DFT results

Q: What does vdW-DF-cx give for Cs3Bi2I6Cl3 (space group P-3m1)?
A: The cell volume per atom is 41.4 Å³ per atom.

Experiment gives Ta5Si3 (I4/mcm) a volume of 15.76 Å³/atom (diffraction).
Q: What does HSE06 hybrid DFT give for α-pentatantalum trisilicide (space group I4/mcm)?
A: The cell volume per atom is 15.8 Å³ per atom.

As measured, YAl3(BO3)4 (R32) has a = 9.287, c = 7.243 Å (X-ray powder diffraction).
Q: What does HSE06 hybrid DFT give for huntite-type yttrium aluminium borate?
A: The unit cell dimension a is 9.270 Å and the unit-cell parameter c is 7.234 Å.

Task: estimate the RPBE result for skutterudite CeFe4P12.
Answer: isotropic shear modulus 128 GPa, E_iso 299 GPa, isotropic Poisson's ratio 0.170, c11 332 GPa, c12 60.7 GPa and c13 60.7 GPa

In experiments on PtTe (R-3m), the volume is 22.65 Å³/atom (diffraction).
Q: What does DFT (PBE) give for PtTe (space group R-3m)?
A: The cell volume per atom is 23.9 Å³ per atom.

As measured, RhGe (Pnma) has a = 5.704, b = 3.215, c = 6.504 Å (orthorhombic MnP-type, Pnma setting, single crystal X-ray diffraction, on the paper's own axes).
Q: What does SCAN give for B31 rhodium monogermanide?
A: The unit cell dimension a is 5.635 Å, the cell parameter along the b axis is 3.281 Å and the unit-cell parameter c is 6.408 Å.

Measurements on NiWO4 (P2/c) find a = 4.599, c = 4.907 Å (monoclinic wolframite, diffraction, on the paper's own axes).
Q: What does revTPSS give for wolframite nickel tungsten oxide?
A: The unit cell dimension a is 4.579 Å, the cell parameter along the b axis is 5.657 Å, the unit-cell parameter c is 4.906 Å and the lattice angle β is 89.78 degrees.

Experiment gives MgS (Fm-3m) a = 5.19 Å (NaCl, 298 K).
Q: What does PBE+D3 give for rock-salt MgS (space group Fm-3m)?
A: The unit cell dimension a is 5.155 Å.

Measurements on SiC (F-43m) find a formation enthalpy of -65.3 kJ/mol, or -0.338 eV/atom (β, cubic, 298 K).
Q: What does revPBE give for 3C-carborundum?
A: The E_form is -0.17 eV/atom.

In the lab, ZrGeO4 (I41/a) shows a = 4.866, c = 10.55 Å (X-ray diffraction).
Task: estimate the r2SCAN meta-GGA result for ZrGeO4 (space group I41/a).
Answer: unit cell dimension a 4.878 Å and unit-cell parameter c 10.600 Å

Experimentally, Ni2HfAl (Fm-3m) has a = 6.081 Å (Cu2MnAl type).
Q: What does revPBE give for L21 Ni2HfAl?
A: The unit cell dimension a is 6.132 Å.

Task: estimate the r2SCAN meta-GGA result for Ba5(BO3)3F (space group Pnma).
Answer: E_form -3.10 eV/atom

Q: What does HSEsol give for Hg3AsS4Cl (space group P63mc)?
A: The E_form is -0.34 eV/atom.

Q: What does HSE06+D3 give for Zr2InC MAX phase?
A: The isotropic shear modulus is 103 GPa, the E_iso is 250 GPa, the isotropic Poisson's ratio is 0.209, the c11 is 298 GPa, the c12 is 71.9 GPa and the c13 is 70.4 GPa.

Q: What does PBE0 give for antifluorite diberyllium carbide?
A: The theoretical min. direct gap is 5.85 eV.

Measurements on SiAs2 (Pa-3) find a volume of 18.21 Å³/atom (diffraction).
Q: What does DFT (PBE) give for cubic silicon diarsenide?
A: The cell volume per atom is 19.0 Å³ per atom.

In the lab, KCl (Fm-3m) shows a = 6.283 Å (rock salt).
Task: estimate the rev-vdW-DF2 result for rock-salt muriate of potash (space group Fm-3m).
Answer: unit cell dimension a 6.261 Å

Q: What does HSE06 hybrid DFT give for BaV2O6·H2O (space group P212121)?
A: The theoretical min. direct gap is 4.96 eV.

When SbAs (R-3m) is measured, the volume is 25.35 Å³/atom (diffraction).
Task: estimate the r2SCAN meta-GGA result for antimony arsenide (SbAs) (space group R3m).
Answer: cell volume per atom 26.7 Å³ per atom

When K2SO4 (Pnma) is measured, the shear modulus is 17.4 GPa, the Young's modulus is 44.1 GPa and the Poisson's ratio is 0.27.
Task: estimate the B3LYP result for K2SO4 (space group Pnma).
Answer: isotropic shear modulus 12.4 GPa, E_iso 32.2 GPa, isotropic Poisson's ratio 0.298, c11 48.4 GPa, c12 15.7 GPa and c13 15.4 GPa

As measured, Ba2YCu3O7 (Pmmm) has a longitudinal speed of sound of 4.2 km/s (ceramic, 300 K), a transverse speed of sound of 2.6 km/s (ceramic, 300 K) and a Debye temperature of 430 K (approximate value).
Q: What does r2SCAN+D4 give for orthorhombic yttrium barium cuprate?
A: The P-wave velocity is 5.82 km s⁻¹, the transverse sound velocity is 3.21 km s⁻¹ and the Debye temperature θ_D is 447 K.

In the lab, BaSO4 (Pnma) shows a shear modulus of 22.3 GPa (barite, isotropic polycrystalline average), a Young's modulus of 57.8 GPa (barite, polycrystal, natural massive barite) and a Poisson's ratio of 0.31 (barite).
Task: estimate the r2SCAN+rVV10 result for BaSO4 (space group Pnma).
Answer: isotropic shear modulus 22.9 GPa, E_iso 61.4 GPa, isotropic Poisson's ratio 0.338, c11 105 GPa, c12 58.3 GPa and c13 36.1 GPa

Task: estimate the r2SCAN meta-GGA result for Cu3Au-type PdAu3.
Answer: unit cell dimension a 4.069 Å

Experiment gives Sb2S3 (Pnma) a volume of 24.36 Å³/atom (diffraction).
Task: estimate the LAK result for stibnite antimony(III) sulfide (space group Pnma).
Answer: cell volume per atom 27.9 Å³ per atom

Experiment gives LaScO3 (Pnma) a volume of 13.31 Å³/atom (diffraction).
Task: estimate the BEEF-vdW result for orthorhombic lanthanum scandium oxide (space group Pnma).
Answer: cell volume per atom 13.7 Å³ per atom

Task: estimate the r2SCAN meta-GGA result for wittichenite BiCu3S3.
Answer: E_coh 3.54 eV/atom

Q: What does HSE06+D3 give for BiCdO2Cl (space group P21/m)?
A: The E_form is -1.26 eV/atom.

Task: estimate the PBE+D3 result for EuAuSb (space group P63/mmc).
Answer: Eu spin moment 6.83 Bohr magnetons

Experimentally, Nb3Ir (Pm-3n) has a Debye temperature of 377 K (calorimetric, specific heat).
Q: What does r2SCAN meta-GGA give for A15 Nb3Ir?
A: The P-wave velocity is 5.77 km s⁻¹, the transverse sound velocity is 3.11 km s⁻¹ and the Debye temperature θ_D is 398 K.

As measured, SnF4 (I4/mmm) has a formation enthalpy of -1188 kJ/mol (298.15 K).
Task: estimate the rev-vdW-DF2 result for SnF4 (space group I4/mmm).
Answer: E_form -2.45 eV/atom

Q: What does r2SCAN-L give for boron subphosphide (B6P) (space group R-3m)?
A: The theoretical min. direct gap is 2.61 eV.

When Ba3V2O8 (R-3m) is measured, the volume is 15.70 Å³/atom (diffraction).
Task: estimate the vdW-DF3-opt2 result for gurimite (barium orthovanadate).
Answer: cell volume per atom 15.7 Å³ per atom